First-principles data

## Ti$_3$Hg (Pm$\bar{3}$m)
DFT-LDA results
cell volume per atom: 16.5 A^3/atom
lab value: volume = 18.07 Å³/atom (diffraction)

## ZnCdV2O7 (C2/m), C2 order with 67% unlike pairs
HSE results
calculated electronic band gap: 3.64 eV

## SrNi$_2$Ag$_6$In$_3$ (P6/mmm)
GGA-PBE results
largest local spin magnetic moment μ$_{spin}$: 0.000 μB

## HfMn$_6$Sn$_6$ (P6/mmm), (0001) in-plane biaxial strain of +0.75%
PET-OMat-S (machine-learned potential) results
energy difference ΔE with respect to the unstrained lattice: 1.383 meV atom⁻¹
direction-averaged in-plane stress σ$_{ip}$ (positive for tension): 1.659 GPa

## face-centered cubic Ru
r²SCAN results
cell volume per atom: 13.6 A^3/atom
lab value: Ru (P63/mmc): volume = 13.57 Å³/atom (diffraction)

## TaMoSe$_2$Te$_2$ (P3m1), (0001) in-plane biaxial strain of +2.4%
GGA-PBEsol results
calculated electronic band gap: 0.00 eV

## GeSi3O8 (Cmmm)
GGA-PBEsol results
ρ: 4.784 g/cm3
mean nearest-neighbour distance: 1.781 Å

## TaW (Cmmm), +3% uniaxial strain along [100]
GGA-PBEsol results
longest center-to-vertex distance in the W coordination polyhedron: 2.803 Å
mean lateral strain ε$_{lat}$: -0.960 %